In2GeTe(110) surface (I-42d); r2SCAN+rVV10; ionization energy 4.81 eV
PtSnS (P213); AMSET (on r2SCAN's bands); mobility of electrons in the cell 30.6 cm²/(V s); mobility of holes in the cell 237.2 cm²/(V s)
Ca3Co2O7 (Cmc21); r2SCAN; magnetic moment 0.00 μB per atom
C49 TiSi2(021) surface; r2SCAN; surface energy 1.63 J/m²
Ag2Mo3Te3O16 (C2); r2SCAN; density 5.54 g/cm³; energy above competing phases 8 meV/atom; cohesive energy 4.59 eV/atom
K3Mg2Cl7 (I4/mmm); r2SCAN; density 2.20 g/cm³; energy above competing phases 12 meV/atom; cohesive energy 3.47 eV/atom
FeCo4Ni4 (I4/mmm); r2SCAN; lead of parallel spins with both orders on one structure 139.3 meV per magnetic atom; change of the lead of parallel spins for each 1% more volume -0.69 meV per magnetic atom; size of the moments with parallel spins over that in the opposed order 1.20; excess volume of parallel spins over the opposed order -0.48 %
Ce3Si2 (P4/mbm); r2SCAN (remark: the magnetic order is undecided); magnetic moment 0.88 μB per atom
ordered Zr0.25Ti0.75As (P3m1); r2SCAN; magnetic moment 0.00 μB per atom
ScMn6Sn6 (P6/mmm); r2SCAN (remark: the magnetic order is undecided); largest atomic moment 3.57 μB; magnetisation 0.00 T; size of the spin polarisation at Fermi level 0.00 %; lead of parallel spins over the best other order -4 meV per magnetic atom; vs experiment: ordered moment 2.19 μB (for Mn, 2 K, neutron diffraction)
LiNbO3-type ZnSnO3 (R3c); r2SCAN; density 6.86 g/cm³; cohesive energy 4.39 eV/atom
Hf2CoAl3 (P63/mmc); r2SCAN; largest atomic moment 1.21 μB; magnetisation 0.21 T; size of the spin polarisation at Fermi level 68 %; lead of parallel spins over the best other order 40 meV per magnetic atom
Ti3PbC (Cmcm); r2SCAN; density 7.55 g/cm³; energy above competing phases -25 meV/atom; cohesive energy 5.48 eV/atom; states at Fermi level 0.57 per eV per atom
KNaSe3 (Cmc21), start: r²SCAN; G0W0@r2SCAN; least direct gap by G0W0 from r2SCAN 2.07 eV; excess of the least direct gap over the band gap by G0W0 from r2SCAN 0.08 eV
La2Co2O3Te2 (I4/mmm), (001) surface; r2SCAN (remark: may be polar); surface energy 0.84 J/m²
Ba2LaCu2TaO8 (P4/mmm), (101) surface; r2SCAN; surface energy 1.09 J/m²
Zn2SnGeP4 (I-4); r2SCAN; density 4.36 g/cm³; energy above competing phases 7 meV/atom; cohesive energy 3.23 eV/atom
Cs2PbO2 (P-1); DD-r2SCANH with spin-orbit coupling; excess of the least direct gap over the band gap by DD-r2SCANH 0.00 eV
Rb3SbSe3 (P213); diffusion Monte Carlo on cohesion (with LDA's fixed nodes, against r2SCAN); correction by diffusion Monte Carlo to the cohesive energy 0.09 eV per atom
PbAs2O6 (P-31m); r2SCAN; shear modulus 62 GPa; Young's modulus 160 GPa
Mn2Ga3 (I4/mmm); PBEsol+DMFT at 600 K with a fixed double counting; magnetic ions' share of the states at the poorer edge of the gap by DMFT, taken as 0 if there is no gap or a wide band sets it 0.00 %; mean lasting moment of the Mn atoms by DMFT 2.92 μB
FeB-type YCu (Pnma); r2SCAN; formation energy -0.24 eV per atom; vs experiment: YCu (Pm-3m): formation enthalpy -39 kJ/mol
ordered SiTe0.5Se0.5 (R-3m); r2SCAN; shear modulus 51.5 GPa; Young's modulus 120 GPa
NaLi2Cu(CO3)(PO4) (P21/m); r2SCAN+U; density 3.12 g/cm³; energy above competing phases 31 meV/atom
Au5Tl(10-10) surface (P6/mmm); r2SCAN; work function 4.19 eV
SrCa2(PO4)2 (R-3m); AFQMC on cohesion (with the RPA's size correction); cohesive energy by AFQMC 5.78 eV per atom; share of the cohesive energy that comes from correlation 33.8 %
ZrIrSi (Pnma); r2SCAN; shear modulus 120 GPa; Young's modulus 304 GPa
Na3BiO4 (P2/c), gap: HSE06, wavelength: 589, thickness: 500; r2SCAN; calculated Kane energy of the transition across the least direct gap 0.34 eV
chalcopyrite ZnSiAs2; HSE06; calculated band gap 1.79 eV; vs experiment: band gap 1.7 eV
NbSbTe(10-1) surface (C2/m); r2SCAN+rVV10 (remark: perhaps lowered by a distortion); surface energy 0.31 J/m²
Pd2Au3(001) surface (Cmcm); r2SCAN; work function 5.29 eV
MgCuAs (P4/nmm); r2SCAN; density 5.50 g/cm³; energy above competing phases 22 meV/atom; cohesive energy 3.25 eV/atom